First-principles data

Compound  Symmetry  System  expt.  Method  Remark  Result
urea (CH4N2O)  -  pressurized to 2 GPa  CH4N2O (P-421m) at ambient pressure: volume 9.12 Å³/atom (100 K, diffraction)  rVV10  -  volume 8.2 Å³ per atom
sodium rhodium oxide Na3RhO4  I4/mmm  -  -  DFT-r2SCAN  -  density 3.759 g/cm³; mean distance to the nearest neighbour 2.077 Å; lattice constant a 5.764 Å; lattice constant c 6.273 Å; mean distance from the Na site to its first shell of neighbours 2.509 Å
intermetallic Ba3Au4In2  C2/m  uniaxial [010] strain of -2.4%  -  DFT-PBEsol  -  volume 28.2 Å³ per atom
C12H16Cl4N2O6Pt  P-1  -  -  rVV10  without LO-TO splitting  top optical phonon 3500 cm⁻¹